Simulation summary

[r2SCAN] Ac2NiPdIn (Pmc21): mean atomic volume = 26.0 A^3/atom
[r2SCAN] Ti₃SnC (Cmcm, no. 63): mean atomic volume = 15.4 A^3/atom
[r2SCAN+U] La₂WO₆ (P6̄2c, no. 190): mean atomic volume = 14.8 A^3/atom; vs experimental value: La2WO6 (Pmn21): volume = 15.04 Å³/atom (298 K, diffraction)
[r2SCAN+rVV10] Pb2HfS4 (Pbam): mean atomic volume = 24.5 A^3/atom